Ba2ZrS4 (I4/mmm) was studied in B3LYP, where its calculated band gap equals 1.89 eV.
Within r2SCAN meta-GGA, α-ZrW<sub>2</sub>O<sub>8</sub> is found to have a bulk modulus of 100 GPa. Measurements on ZrW2O8 (P213) find a bulk modulus of 104.3 GPa (0 K, resonant ultrasound).
Within DFT (PBEsol), orthorhombic SiP is found to have a volume of 20.3 Å³/atom. In the lab, it shows a volume of 20.64 Å³/atom (293 K, diffraction).
Within BEEF-vdW, orthorhombic Ba<sub>2</sub>YInTe<sub>5</sub> (Cmc2<sub>1</sub>, No. 36) is found to have a volume of 38.2 Å³/atom. In the lab, Ba2YInTe5 (Cmc21) shows a volume of 35.49 Å³/atom (153 K, diffraction).
B19 TiPt was studied in DFT (PBE), where its net magnetic moment equals 0.00 μB/atom.
Within HSEsol, fluorite CaF<sub>2</sub> is found to have a TO phonon at Γ of 263 cm⁻¹. When it is measured, the zone-centre TO phonon is 257 cm⁻¹ (infrared-active mode).
vysotskite (PdS) (P42/m) was studied in PBE+D3, where its volume equals 17.1 Å³/atom. Experimentally, it has a volume of 17.08 Å³/atom (diffraction).
Within optB86b-vdW, orthorhombic CsTmZnTe<sub>3</sub> (Cmcm, No. 63) is found to have a formation energy of -1.10 eV/atom.
monoclinic K<sub>2</sub>Sn<sub>2</sub>S<sub>5</sub> (C2/c, No. 15) was studied in r2SCAN+D3, where its lattice constant a equals 11.044 Å, its lattice constant b equals 7.698 Å, its lattice constant c equals 11.617 Å and its cell angle β equals 108.18 degrees.
Within optB86b-vdW, rock-salt KBr (Fm-3m) is found to have an elastic constant C33 of 41.8 GPa, an elastic constant C44 of 4.8 GPa and an elastic constant C66 of 4.8 GPa. In experiments on it, the C44 is 5.05 GPa (adiabatic).
Within revPBE, orthorhombic KVO<sub>3</sub> (Pbcm, No. 57) is found to have a volume of 18.3 Å³/atom. Measurements on it find a volume of 15.87 Å³/atom (diffraction).
LaRu4P12 (Im-3) was studied in vdW-DF-cx, where its formation energy equals -0.75 eV/atom.